First-principles data

alpha-Li2O, biaxial ε∥ = -1%, (001) plane by DFT-PBEsol -> strain energy per atom 1.151 meV atom⁻¹, direction-averaged in-plane stress σip (positive for tension) -2.348 GPa
CuIr (P4/mmm) by DFT-r2SCAN -> calculated band gap Eg 0.0 eV
YSc3Ni4Bi4 (P-43m, No. 215) by DFT-PBEsol -> cell volume per atom 20 A^3/atom
body-centered cubic V by DFT-PBEsol -> mean density of states in a window of roughly ±0.4 eV centred on EF 1.562 states/eV per atom
Zn2STe (R3m, No. 160), uniaxial [0001] strain of -0.5% by DFT-PBEsol -> cell volume per atom 23 A^3/atom
TiSb2 (I4/mcm, No. 140), biaxial ε∥ = +1.5%, (001) plane by DFT-r2SCAN -> cell volume per atom 22 A^3/atom [lab value: unstrained TiSb2 (I4/mcm): volume = 21.42 Å³/atom (293 K, diffraction)]
Be2AlRh3 (P-3m1, No. 164) by DFT-PBEsol -> mean density of states in a window of roughly ±0.4 eV centred on EF 0.391 states/eV per atom, VRH shear modulus G 116.1 GPa, modulus of elasticity (Hill average) 296.3 GPa, max. Γ phonon freq. (computed cell) 410.2 cm⁻¹, mixing energy relative to BeRh and AlRh in the Pm-3m structure -3.620 meV atom⁻¹, Poisson's ratio (Hill) 0.276
zinc-blende CdSe (F-43m), at 4.5 GPa by DFT-PBE -> cell volume per atom 27 A^3/atom [lab value: CdSe (P63mc) at ambient pressure: volume = 28.05 Å³/atom (diffraction)]